Crystal	Space group	observed	Theory	Remark	Theoretical band gap [eV]
InSbS	Pnma	-	HSE06	-	1.45
β-GaSe	P63/mmc	band gap 2.0 eV	HSE06	-	1.67
stannite-type Cu2CdSiTe4	-	-	HSE06+D3	-	1.42
Ag2PtO3	Cm	-	r²SCANh	-	1.55
BaHgGeTe4	Ama2	-	HSE06	-	1.14
BeInGaSnAs4	I-4	-	HSE06	-	1.20
CdMnO2	R-3m	-	r²SCAN+U	-	0.09
Lu4Cu3ZnSn4	P63/mmc	-	r2SCAN	-	0.00
LaNb7O19	P321	-	HSE06	-	3.64
CaDyTiNbO4N2	Pm	-	r2SCAN	4f levels left out	2.05
CaBe2N2	I4/mcm	-	HSE06	-	3.68
Sr2HfTe4	Pbam	-	HSE06	-	1.01